Simulation summary

Q: What does HSE06 on r2SCAN+rVV10 geometries give for a free-standing (010) slab of polar orthorhombic (Pca21) HfO2 with 6 cation layers (polar axis ∥ c, biaxial strain ε = -3%, uncapped) (remark: not checked against measurements; it may have no barrier to the lower form; only metastable)?
A: The specific surface energy (mean of both faces, relative to the equally strained crystal) is 1.9 J/m², the energy relative to the unstrained bulk monoclinic (P21/c) phase is 649.4 meV per cation and the abs. face-to-face vacuum-level offset is 0.00 eV.

Task: estimate the PBEsol result for the (7 7 -1) surface of Rh (Fm-3m) (unreconstructed, vicinal to (110)) (remark: not checked against measurements).
Answer: specific surface energy 2.9 J/m²

Q: What does LDA on rescaled PBEsol geometries give for the (401) surface of Pt (Fm-3m) (unreconstructed, vicinal to (100)) (remark: not checked against measurements)?
A: The specific surface energy is 2.5 J/m².
As measured, Pt (Fm-3m) has a mean surface energy of 2.49 J/m² (by extrapolating the liquid's surface tension to 0 K).

Task: estimate the r2SCAN+rVV10 result for an unsupported (101) nanosheet comprising 5 cationic layers of orthorhombic Pbcn-ZrO2 (clean slab, indexed to a 5.0 × 5.6 × 5.2 Å bulk cell) (remark: not checked against measurements; the Pbcn crystal isn't quite a minimum; it may have no barrier to the lower form; only metastable).
Answer: specific surface energy (mean of both faces) 1.8 J/m², relative energy (vs. this slab's lowest-energy structure found) 44 meV per cation and abs. face-to-face vacuum-level offset 0.37 eV

Task: estimate the r2SCAN on r2SCAN+rVV10 geometries result for an unsupported ultrathin film of alpha-phase Ga2O3 (corundum, R-3c) consisting of 10 cation layers parallel to (10-10) (indexed with a = 5.0 Å, b = 5.0 Å, c = 13.4 Å, coverage of 3 HF per 67 Å² on each surface) (remark: not checked against measurements).
Answer: specific surface energy (mean of both faces, relative to the crystal and free HF at 0 K) 0.3 J/m², energy of formation from bulk β (C2/m) and free HF at 0 K 94.6 meV per cation, energy of the parent polymorph referenced to bulk β (C2/m) 28.6 meV per cation and binding energy per adsorbed HF relative to the pristine film (negative for favorable binding) -2.027 eV

Task: estimate the PBEsol on r2SCAN+rVV10 geometries result for a free-standing fluorite (Fm-3m) CeO2(111) slab with 5 cation layers (surface peroxide formed by adding 2 O to each face of the 51 Å² cell) (remark: not checked against measurements).
Answer: specific surface energy (mean of both faces, relative to the crystal and free O2 at 0 K) 0.9 J/m², energy referenced to bulk c-fluorite (Fm-3m) and free O2 at 0 K 299.7 meV per cation, peroxide formation energy per added O, referenced to the clean slab and O2 (negative = exothermic) 0.183 eV and abs. face-to-face vacuum-level offset 0.00 eV

Q: What does r2SCAN+rVV10 give for a freestanding (100)-oriented antipolar Pbca Hf0.5Zr0.5O2 thin film with a thickness of 6 cation layers (clean film at a biaxial strain of +1.5%, Hf planes alternating with Zr planes, indexed to a 10.0 × 5.2 × 5.1 Å bulk cell) (remark: not checked against measurements; it may have no barrier to the lower form; only metastable)?
A: The specific surface energy (mean of both faces, relative to the equally strained crystal) is 2.1 J/m², the energy relative to the unstrained bulk monoclinic (P21/c) phase is 648.1 meV per cation, the relative energy (vs. this slab's lowest-energy structure found) is 61 meV per cation and the abs. face-to-face vacuum-level offset is 0.00 eV.